DFT results

formula & space group & theory & result & measured \\
\hline
CaPtBi & Pnma & r2SCAN+rVV10 & heat of formation -0.9 eV per atom & - \\
zircon-type BVO & - & r²SCAN & zero-frequency permittivity ε(0) used in polaron modelling 50.8 & - \\
Li-Pt-Sn compound LiPt$_{3}$Sn$_{2}$ & No. 164 & r²SCAN & minimum eigenvalue of the electron-phonon resistivity tensor ρ$_{e}$-ph at 300 K 9.21 uOhm cm & - \\
lithium fluoride (LiF) & No. 123 & r²SCAN & electronic contribution to the dielectric constant 1.60; minimum optical vibrational frequency 61 cm-1; highest optical phonon frequency for q → 0 including the nonanalytic term 636 cm-1; inverse effective dielectric constant (1/ε$_{∞}$ − 1/ε_0) 0.401 & LiF (cubic, Fm-3m): electronic permittivity 1.9 \\
Li2Hg2GeTe5 & C2 & HSE06 & calculated minimum direct band gap 1.39 eV; ρ$_{calc}$ 5.81 g cm⁻³; ΔE vs. competing phases 6 meV atom⁻¹ & - \\
KCu$_{3}$S$_{2}$ (potassium copper sulfide) & No. 164 & r2SCAN+rVV10 & pressure dependence of the mean index of refraction d⟨n⟩/dP 64.97 10⁻³ per GPa; highest photoelastic stress coefficient 57.5 per TPa; maximum acousto-optic figure of merit M$_{2}$ for longitudinal waves 166.02 10⁻¹⁵ s³/kg; Brillouin figure (n⁷p²/ρv)_max 2646.8 10⁻⁹ m² s/kg & - \\
BaThAsTe & R3m & r2SCAN+rVV10 & calculated E$_{gap}$ 0.0 eV & - \\
ZnBe$_{2}$I$_{4}$Br$_{2}$ & No. 72 & r2SCAN, averaged at 300 K & mean hole effective mass m$_{h}$* 1.58 m_0 & - \\
C15 Laves phase BaPt$_{2}$ & - & PBEsol & heat of formation -0.8 eV per atom & - \\
Ca-Mo-Al compound CaMo$_{2}$Al$_{4}$ & No. 139 & r²SCAN & ρ$_{calc}$ 4.64 g cm⁻³; DOS at the Fermi level 0.54 per eV per atom & - \\
CsCl-type rubidium hydride & - & HSE06 & calculated minimum direct band gap 4.30 eV & RbH (Fm-3m): optical gap 4.91 eV (at an unstated temperature, by optical transmission) \\
sodium aluminum fluoride (Na$_{3}$AlF$_{6}$) & No. 146 & r2SCAN+rVV10 & heat of formation -3.4 eV per atom & Na3AlF6 (P21/c): formation enthalpy -3312 kJ/mol (298 K, Kubaschewski's thermochemical tables) \\